Calculated properties

When ferroelectric LiTaO₃ (R3c) ((0001) in-plane biaxial strain of +2.4%) is calculated with PBEsol0, the calculated VBM–CBM gap is 5.95 eV. In experiments on unstrained LiTaO3 (R3c), the band gap is 4.5 eV (UV absorption edge).
When SnWO5 (Cc) is calculated with HSE06@PBE, the calculated VBM–CBM gap is 3.47 eV.
When Mn2FeZnC (P4/mmm) (-0.8% uniaxial strain along [001]) is calculated with MACE-MPA-0 (machine-learned potential), the strain energy Es is 0.699 meV per atom and the uniaxial stress (+ tensile, − compressive) is -2.444 GPa.
We ran SCAN on Sr₂CuAsO₆ (Fm-3m) and found that its density of states N(E) averaged over approximately EF ± 0.2 eV is 0.461 states/eV per atom.
When CsCaH₃ (Pm-3m) ((111)-plane biaxial strain: +2%, cell clamped out of plane) is calculated with r2SCAN+D4, the lowest ω_opt(Γ) (< 0 if imaginary) is 109.0 cm^-1, the direction-averaged optical dielectric constant is 3.181, the n_avg (long-wavelength limit, mean over directions) is 1.784 and the ne − no is 0.000.
When HfZrN₂ (P4/mmm) ((100) in-plane biaxial strain of +2%) is calculated with DFT-PBEsol, the length of lattice vector c is 4.616 Å, the density is 10.41 g/cm3, the ⟨dNN⟩ is 2.268 Å, the distance from nitrogen to the closest atom in its first coordination shell is 2.268 Å, the maximum first-shell bond length around nitrogen is 2.308 Å and the out-of-plane strain normal to (100) is -1.304 %.
When CrTiCN (R3m) is calculated with revTPSS (remark: not the ground state), the calculated VBM–CBM gap is 0.00 eV.
When 1T-PdS₂ (P-3m1) is calculated with DFT (LDA), the density of states N(E) averaged over approximately EF ± 0.2 eV is 0.333 states/eV per atom and the ⟨vF⟩ is 4.919 10⁵ m/s.
When ScGaTa₂O₈ (Imm2) is calculated with SevenNet-0 (machine-learned potential), the bulk modulus B0 is 190 GPa.
We ran PBE+D3(BJ) on In₂O₂ClBr (Pmm2) and found that its lowest ω_opt(Γ) (< 0 if imaginary) is 51.90 cm^-1 and its direction-averaged optical dielectric constant is 3.947.
When BaO₂ (I4₁/amd) is calculated with DFT-PBE, the enthalpy of formation is -1.01 eV atom⁻¹. In the lab, BaO2 (I4/mmm) shows a formation enthalpy of -629.7 kJ/mol, or -2.175 eV/atom (298 K).
We ran DFT-PBEsol on monoclinic ZrO₂ (uniaxial [010] strain of +1.5%) and found that its strain energy Es is 2.018 meV per atom and its uniaxial stress (+ tensile, − compressive) is 3.798 GPa.